Simulation summary

[SevenNet-0 (machine-learned potential)] La5AgPb3 (space group P63/mcm): C44 = 8.57 GPa, ν_H = 0.404, polycrystalline P-wave velocity = 2.639 km/s, isotropic aggregate V_S = 1.058 km/s, θ_D from elastic constants = 111.7 K; vs experimental value: Debye temperature = 158.3 K (single crystal, calorimetric, T^3 term of the specific heat)
[DFT (r2SCAN)] Ti₅Ni₇ (space group P-3m1, trigonal), (10-10) facet, thickness t = 4.1 Å: average distance from each atom to its closest neighbor = 2.398 Å, geometric slab thickness excluding atomic radii = 2.831 Å, shortest interatomic contact = 2.287 Å